Simulation summary

1. Mo<sub>3</sub>Fe<sub>3</sub>AlGe in Pm, monoclinic: PBE minimum distance from Fe to its nearest neighbors 2.537 angstrom, longest Fe bond length in the first coordination shell 2.842 angstrom
2. In<sub>4</sub>TeSe<sub>2</sub>S, two-dimensional crystal: PBE+D3(BJ) directional harmonic mean hole mass ⟨1/m<sub>h</sub>*⟩⁻¹ 0.284 mₑ
3. ZrAg5Sn2 in Pmm2, +1% biaxial strain in the (100) plane: r²SCAN a 4.664 angstrom, b-axis length 5.990 angstrom, lattice parameter c 5.686 angstrom, calculated density 9.072 g/cc, average nearest-neighbour interatomic distance 2.925 angstrom, minimum distance from Sn to its nearest neighbors 2.923 angstrom
4. AlB<sub>5</sub>N<sub>6</sub> in P-62m, hexagonal, +1.5% uniaxial strain along [1-100]: GFN1-xTB (tight binding) (remark: doubtful) effective mass of electrons 1.23 mₑ
5. rhombohedral antimony triselenide: rev-vdW-DF2 bulk modulus B 38 GPa; vs lab value: Sb2Se3 (Pnma): bulk modulus 30 GPa (powder, pressure-volume equation of state)
6. HgZnTe2 in P-4m2, -1.5% biaxial strain in the (110) plane: PET-OMat-S (machine-learned potential) (remark: without LO-TO splitting) ω<sub>max</sub>(Γ) 161 cm⁻¹
7. SrZn<sub>2</sub>Sb<sub>2</sub> in P-3m1, trigonal, +3% uniaxial strain along [11-20], other dimensions held: SevenNet-l3i5 (machine-learned potential) energy difference ΔE with respect to the unstrained lattice 5.227 meV per atom, axial stress under uniaxial loading (tensile positive) 1.921 GPa
8. LiO4I, sheet: PBE+D3(BJ) calculated E<sub>gap</sub> 2.5 eV
9. CeYCo4Si4 in C2/m, -1% biaxial strain in the (001) plane: PET-OMat-S (machine-learned potential) mean atomic volume 15 Å³/atom
10. TiGeN<sub>2</sub>O in Cc, monoclinic, +0.75% shear strain between [001] and [100]: GW (G0W0@PBE) calculated E<sub>gap</sub> 4.4 eV
11. MgCdZnO<sub>3</sub> in P-3m1, trigonal, P-3m1 order with 33% unlike pairs: SevenNet-l3i5 (machine-learned potential) ΔH<sub>f</sub> -1.6 eV per atom
12. ZrWTi<sub>2</sub>C<sub>4</sub> in R-3m, rhombohedral, -3% biaxial strain in the (0001) plane: PBEsol average DOS within approximately ±0.2 eV of the Fermi level 0.255 states/eV per atom, energy difference ΔE with respect to the unstrained lattice 36.16 meV per atom, ⟨σ<sub>∥</sub>⟩ (tension positive) -18.65 GPa
13. double perovskite Ba<sub>2</sub>CaTeO<sub>6</sub>, at 12 GPa: PBEsol static relative permittivity 14
14. Ti2NbC2N in I4mm, on the lattice of Ti2VC2N: PBEsol average nearest-neighbour interatomic distance 2.066 angstrom, ⟨d⟩ from the Nb site to its 6 NNs 2.115 angstrom
15. ScBiAl2O6 in R3: PBE (remark: without LO-TO splitting) ω<sub>max</sub>(Γ) 693 cm⁻¹
16. BaCaTi2O6 in P4/mmm, +0.75% biaxial strain in the (001) plane: PBE (remark: doubtful) directional harmonic mean hole mass ⟨1/m<sub>h</sub>*⟩⁻¹ 1.166 mₑ
17. antifluorite magnesium plumbide: PBE average DOS within approximately ±0.2 eV of the Fermi level 0.099 states/eV per atom
18. KLaNbRuO<sub>6</sub> in F-43m, cubic, +3% uniaxial strain along [111], other dimensions held: SevenNet-l3i5 (machine-learned potential) energy difference ΔE with respect to the unstrained lattice -2.923 meV per atom, axial stress under uniaxial loading (tensile positive) 2.985 GPa
19. Fe<sub>2</sub>CoPd<sub>5</sub> in P4/mmm, tetragonal, +0.75% biaxial strain in the (100) plane: BLYP average DOS within approximately ±0.2 eV of the Fermi level 0.684 states/eV per atom, spin polarisation of the electronic states near the Fermi level -59.52 %, largest atomic spin magnetic moment 3.162 μB
20. spinel CuRh<sub>2</sub>Se<sub>4</sub>, +1% biaxial strain in the (110) plane: CHGNet 0.3.0 (machine-learned potential) energy difference ΔE with respect to the unstrained lattice 0.547 meV per atom, ⟨σ<sub>∥</sub>⟩ (tension positive) 0.390 GPa
21. Sc<sub>2</sub>AlN<sub>3</sub> in Immm, orthorhombic, on the lattice of Sc2GaN3: LAK calculated direct band gap 2.355 eV
22. GeBi<sub>3</sub>SbS<sub>7</sub> in P3m1, trigonal: PBE directional harmonic mean hole mass ⟨1/m<sub>h</sub>*⟩⁻¹ 0.435 mₑ
23. hafnium orthosilicate (HfSiO<sub>4</sub>) in Cmmm, orthorhombic: PBE (remark: without LO-TO splitting) ω<sub>max</sub>(Γ) 832 cm⁻¹; vs lab value: HfSiO4 (I41/amd): highest zone-centre phonon 1022 cm⁻¹ (powder, Raman spectroscopy)
24. Gd<sub>3</sub>PtAu<sub>2</sub>In in Pnma, orthorhombic: PBE+U ΔH<sub>f</sub> -0.9 eV per atom